[r²SCAN] MoCoSi (Pnma): mean atomic volume = 12.4 Å³ per atom
[MACE-MPA-0 (machine-learned potential)] monoclinic ordered Mg0.25Hg0.75Se0.25Te0.75 (Cm): mean atomic volume = 34.7 Å³ per atom
[EAM (force field)] hexagonal Fe-Co-Pt compound FeCo4Pt (P6/mmm): mean atomic volume = 11.6 Å³ per atom
[GGA-PBEsol] trigonal nickel iodide NiI3 (P321): mean atomic volume = 29.5 Å³ per atom
[GGA-PBEsol] triclinic ordered Cu2HgGeTe3.5S0.5 (P1): mean atomic volume = 26.9 Å³ per atom
[r²SCAN] monoclinic ordered Hg0.2Zn0.8S0.2Te0.3Se0.5 (C2): mean atomic volume = 25.0 Å³ per atom
[GGA-PBEsol] monoclinic hafnium zirconium oxide HfZrO3 (C2/m): mean atomic volume = 12.7 Å³ per atom
[HSE] monoclinic Cl1 Hf1 Se2 Tl1 (P21/m): mean atomic volume = 29.7 Å³ per atom
[vdW-DF-C09] orthorhombic ruthenium nickel silicide RuNiSi (Pnma): mean atomic volume = 11.9 Å³ per atom
[r²SCAN] monoclinic As2 Cs2 Ga2 O1 (C2/m): mean atomic volume = 26.7 Å³ per atom
[PET-MAD-S 1.6 (machine-learned potential)] rhombohedral silver zirconium chloride Ag2ZrCl6 (R-3): mean atomic volume = 25.5 Å³ per atom
[r²SCAN] orthorhombic Co-Cu-Ag-Al compound CoCuAgAl2 (Cmcm): mean atomic volume = 14.2 Å³ per atom
[HSE] CaGa2SnO6 (R-3): mean atomic volume = 13.0 Å³ per atom
[r²SCAN] monoclinic Ba-Au compound Ba4Au3 (C2/m): mean atomic volume = 42.4 Å³ per atom
[SevenNet-l3i5 (machine-learned potential)] rhombohedral zinc copper tin oxide ZnCuSn2O6 (R3): mean atomic volume = 11.8 Å³ per atom
[r²SCAN] Na3CoO2 (P42/mnm): mean atomic volume = 16.6 Å³ per atom
[GGA-PBEsol] SrFeB (P4/nmm): mean atomic volume = 19.7 Å³ per atom
[MACE-MPA-0 (machine-learned potential)] tetragonal Ba-Sr-Zn compound Ba2SrZn (P4mm): mean atomic volume = 45.8 Å³ per atom
[PET-OMAD-S (machine-learned potential)] orthorhombic Hf-Pd-Cu compound HfPd2Cu (Pmmn): mean atomic volume = 15.0 Å³ per atom
[r2SCAN+D3(BJ)] trigonal F2 O6 P2 Zr1 (P-3m1): mean atomic volume = 13.6 Å³ per atom
[GGA-PBEsol] trigonal ordered ZnS0.25Se0.75 (P3m1): mean atomic volume = 21.6 Å³ per atom
[r²SCAN] orthorhombic Au5 Ge6 Pd3 Sn2 Sr4 (Fmm2): mean atomic volume = 21.7 Å³ per atom
[SevenNet-l3i5 (machine-learned potential)] Ti3W3Al2 (R32): mean atomic volume = 15.4 Å³ per atom
[GGA-PBEsol] Si4C (R-3m): mean atomic volume = 15.7 Å³ per atom
[GGA-PBEsol] Sr2Cu3S3O2 (Imm2): mean atomic volume = 17.0 Å³ per atom
[GGA-PBEsol] triclinic Al2 O3 S3 Si2 (P1): mean atomic volume = 14.3 Å³ per atom
[PET-OMat-S (machine-learned potential)] monoclinic Al2 Ga3 N2 P1 Sb2 (Cm): mean atomic volume = 19.1 Å³ per atom
[GGA-PBEsol] cubic zinc lead silicide ZnPb3Si2 (Pn-3m): mean atomic volume = 26.1 Å³ per atom
[PET-OMAD-S (machine-learned potential)] orthorhombic Pt-Zn-Ga compound Pt4Zn3Ga (Fmmm): mean atomic volume = 14.1 Å³ per atom
[HSE] monoclinic lanthanum indium oxide LaInO3 (P21/m): mean atomic volume = 16.4 Å³ per atom; vs observed: LaInO3 (Pnma): volume = 13.97 Å³/atom (295 K, diffraction)
[r²SCAN] omega-phase Ti: mean atomic volume = 17.0 Å³ per atom; vs observed: Ti (P63/mmc): volume = 17.66 Å³/atom (diffraction)
[DFT-LDA] TiNbS4 (P2/m): mean atomic volume = 17.7 Å³ per atom